First-principles data

FeSb2 (space group Pnnm, No. 58) was studied in DFT-r2SCAN, where its atomic volume equals 21.1 A^3/atom. In experiments on FeSb2 (Pnnm), the volume is 20.94 Å³/atom (diffraction).
Within DFT-r2SCAN, cubic perovskite RbCdF3 is found to have an atomic volume of 17.2 A^3/atom.
Within DFT-r2SCAN, ordered Cs0.5Li0.5YO2 (space group P63mc, No. 186) is found to have an atomic volume of 15.9 A^3/atom.
Within DFT-r2SCAN, Cu2PS3 (space group C2/m, No. 12) is found to have an atomic volume of 18.3 A^3/atom.
LaMgSi (space group P4/nmm, No. 129) was studied in DFT-r2SCAN, where its atomic volume equals 24.4 A^3/atom.
Sr2SnF6 (space group P4/nmm) was studied in r2SCAN+rVV10, where its atomic volume equals 15.6 A^3/atom.
LaPtGeSi2 (space group P4/nmm) was studied in DFT-r2SCAN, where its atomic volume equals 18.9 A^3/atom.
AgZn2InS4 (space group I-4, No. 82) was studied in r2SCAN+rVV10, where its atomic volume equals 21.6 A^3/atom.